| Compound | Space group | Case | Method | Result | experiment |
|---|---|---|---|---|---|
| Tl<sub>2</sub>AcPuS<sub>4</sub> | P2/m | - | r2SCAN+rVV10 | m<sub>e</sub>* (2° from a*) 2.9 m_e; electron effective mass along b 3.4 m_e; effective mass m<sub>n</sub>* for electrons 2° away from the c axis 8.0 m_e | - |
| CrFeSi<sub>2</sub> | P2<sub>1</sub> | - | r2SCAN meta-GGA | shortest Fe–Si bond length 2.24 Å; shortest Cr–Si bond length 2.35 Å | - |
| LaCuMgSe<sub>3</sub> | P2<sub>1</sub>/m | - | r2SCAN meta-GGA | energy above the convex hull 12 meV/atom; crystal binding energy relative to isolated atoms 4.36 eV per atom; density 5.58 g cm⁻³ | - |
| C<sub>13</sub>H<sub>9</sub>NO<sub>3</sub> | P-1 | - | r2SCAN+rVV10 | effective hole mass parallel to b 3.8 m_e | - |
| Ba2HfIrO6 | R-3m | - | r2SCAN meta-GGA | atomic volume 14.5 Å3/atom | - |
| ScPd<sub>7</sub>Ga<sub>2</sub> | I4/mmm | - | r2SCAN meta-GGA | formation energy per atom -0.68 eV per atom | - |
| CrSnO<sub>2</sub> | R-3m | 119Sn nuclear gamma resonance (NGR) spectrum | r2SCAN meta-GGA | Sn isomer shift δ (vs. CaSnO<sub>3</sub> or SnO<sub>2</sub>) 2.70 mm/s; ΔE<sub>Q</sub>(Sn) -1.53 mm/s; EFG tensor eigenvalue V<sub>zz</sub> for Sn 18.5 ×10²¹ V/m²; EFG asymmetry parameter η at the Sn site 0.00 | - |
| CsCrVI6 | P312 | - | r2SCAN+U+rVV10 | net magnetization 0.67 μ_B/atom | - |
| BiCdI | P21/m | - | r2SCAN+rVV10 | calculated band gap 0.95 eV | - |
| C<sub>10</sub>H<sub>15</sub>AuClOP | P-1 | - | r2SCAN+rVV10 shifted to the HSE06 gap | direct optical absorption onset E<sub>onset</sub> at 1 μm⁻¹ 4.68 eV; calculated absorption onset relative to the band gap 0.07 eV; direct optical absorption onset E<sub>onset</sub> at 10 μm⁻¹ 4.71 eV; linear absorption coefficient (direct transitions, 589 nm) 0.00 per μm; ideal solar cell efficiency η (thickness L = 0.5 μm, direct absorption) 0.0 % | - |
| olshanskyite (Ca<sub>2</sub>[B<sub>3</sub>O<sub>3</sub>(OH)<sub>6</sub>](OH)·3H<sub>2</sub>O) | - | - | r2SCAN meta-GGA | shortest H–O bond length 0.97 Å; shortest B–O bond length 1.45 Å; shortest Ca–O bond length 2.38 Å | - |
| C15 TiCo<sub>2</sub> | Fd-3m | - | r2SCAN meta-GGA | unscreened free-electron (Drude) plasma energy 3.36 eV; energy of the lowest plasmon mode 9.81 eV; localised surface plasmon Q factor (−ε<sub>1</sub>/ε<sub>2</sub>) for 633 nm light 0.30; solar energy absorption of an opaque layer 36 %; daylight transmission at 10 nm thickness 20 %; mean interband ε″ (800–2500 nm) 60 | - |
| LiZnPdF<sub>6</sub> | P4<sub>2</sub>nm | - | r2SCAN meta-GGA | energy above the convex hull 26 meV/atom; crystal binding energy relative to isolated atoms 3.60 eV per atom; density 4.75 g cm⁻³ | - |
| RbC2N2I3 | Pmmn | - | r2SCAN+rVV10 | mean net atomic charge of Rb from Bader analysis 0.88 e; mean net atomic charge of C from Bader analysis 0.77 e; mean net atomic charge of N from Bader analysis -1.34 e; mean net atomic charge of I from Bader analysis 0.09 e | - |
| ScZr<sub>2</sub>Fe<sub>4</sub>Ge<sub>4</sub> | Immm | - | r2SCAN meta-GGA | atomic volume 15.8 Å3/atom | - |
| Rh<sub>2</sub>VO<sub>6</sub> | P321 | - | r2SCAN meta-GGA | DOS at E<sub>F</sub> 0.39 per eV per atom | - |
| CaMg<sub>2</sub>Au<sub>8</sub> | C2/m | - | r2SCAN meta-GGA | calcium 3d density of states at the Fermi energy per eV per calcium atom 0.29; gold 5d density of states at the Fermi energy per eV per gold atom 0.049 | - |
| Rb2HfBr2F4 | I4/mmm | - | r2SCAN+rVV10 | mean net atomic charge of Rb from Bader analysis 0.90 e; mean net atomic charge of Hf from Bader analysis 2.74 e; mean net atomic charge of Br from Bader analysis -0.70 e; mean net atomic charge of F from Bader analysis -0.78 e | - |
| Y<sub>2</sub>I<sub>3</sub> | C2/m | - | r2SCAN+SOC | valence-band spin splitting 0.00 meV; k-linear spin-splitting coefficient of the valence band 0.00 eV Å; spin-orbit-induced spin splitting in the conduction band 0.00 meV; SOC-induced spin-splitting parameter α (conduction band) 0.00 eV Å | - |
| Sc<sub>4</sub>CoPd<sub>2</sub> | R-3m | - | r2SCAN meta-GGA | net magnetization 0.00 μ_B/atom | - |
| LaRu<sub>2</sub>P | Cmcm | - | r2SCAN meta-GGA | EFG tensor eigenvalue V<sub>zz</sub> for La -2.83 ×10²¹ V/m²; EFG asymmetry parameter η at the La site 0.97; absolute value of the nuclear quadrupole coupling constant of lanthanum 14.1 MHz; position of the highest-frequency peak in the lanthanum NQR spectrum 2.72 MHz; EFG tensor eigenvalue V<sub>zz</sub> for P -1.60 ×10²¹ V/m²; EFG asymmetry parameter η at the P site 0.72 | - |
| HfZrIn | I4mm | - | r2SCAN meta-GGA | electron occupation of the 5p subshell per indium atom 2.4; occupied In 5p band center relative to the Fermi level -2.59 eV | - |
| Ti<sub>3</sub>NbMn<sub>8</sub> | P3m1 | - | r2SCAN meta-GGA | calculated band gap 0.00 eV | - |
| Y<sub>5</sub>Mo<sub>2</sub>O<sub>12</sub> | P2<sub>1</sub>/m | - | r2SCAN+U | atomic volume 13.2 Å3/atom | Y5Mo2O12 (C2/m): volume = 13.10 Å³/atom (diffraction) |
| Ca<sub>8</sub>RhBi<sub>2</sub> | C2/m | - | r2SCAN meta-GGA | plasma frequency 1.69 eV; √⟨v_F²⟩ 3.04 ×10⁵ m/s; ρλ 56.8 ×10⁻¹⁶ Ω m²; smallest principal plasma frequency 1.27 eV; Drude plasma energy (maximum over directions) 2.15 eV; best-axis ρλ 37.2 ×10⁻¹⁶ Ω m² | - |
| Sr<sub>2</sub>ScRh<sub>4</sub>Sb<sub>3</sub> | P-4m2 | - | r2SCAN meta-GGA | plasma frequency 2.73 eV; √⟨v_F²⟩ 3.85 ×10⁵ m/s; ρλ 27.0 ×10⁻¹⁶ Ω m²; smallest principal plasma frequency 2.58 eV; Drude plasma energy (maximum over directions) 2.80 eV; best-axis ρλ 25.7 ×10⁻¹⁶ Ω m² | - |
| TaNb<sub>2</sub>W<sub>5</sub> | I4/mmm | - | r2SCAN meta-GGA | unscreened free-electron (Drude) plasma energy 7.27 eV; minimum unscreened plasma energy over polarizations 6.99 eV; energy of the lowest plasmon mode 15.02 eV; localised surface plasmon Q factor (−ε<sub>1</sub>/ε<sub>2</sub>) for 633 nm light 0.27; solar energy absorption of an opaque layer 35 %; daylight transmission at 10 nm thickness 22 % | - |
| C<sub>14</sub>H<sub>14</sub>AgClN<sub>4</sub>O<sub>4</sub> | P-1 | - | r2SCAN+rVV10 | shortest C–H bond length 1.08 Å; shortest C–N bond length 1.33 Å; shortest C–C bond length 1.36 Å; shortest O–Cl bond length 1.45 Å; shortest Ag–N bond length 2.10 Å | - |
| Pa<sub>4</sub>PuO<sub>10</sub> | R-3m | - | r2SCAN meta-GGA | mean net atomic charge of Pa from Bader analysis 2.77 e; mean net atomic charge of Pu from Bader analysis 2.15 e; mean net atomic charge of O from Bader analysis -1.32 e | - |
| C<sub>18</sub>H<sub>7</sub>F<sub>5</sub> | C2/c | - | r2SCAN+rVV10 | energy above the convex hull 405 meV/atom; crystal binding energy relative to isolated atoms 5.49 eV per atom; density 1.56 g cm⁻³ | - |
| Sr<sub>3</sub>ZnAl<sub>4</sub>O<sub>10</sub> | Pca2<sub>1</sub> | - | r2SCAN meta-GGA | effective mass of electrons 0.44 m_e | - |
| Zr<sub>3</sub>NiPt<sub>2</sub>Ga<sub>2</sub>Al | Amm2 | - | r2SCAN meta-GGA | absorption cross section per unit volume of a small sphere in water from 400 to 700 nm 12 μm²/μm³; absorption cross section per unit volume of a small sphere in water from 700 to 1350 nm 3.7 μm²/μm³ | - |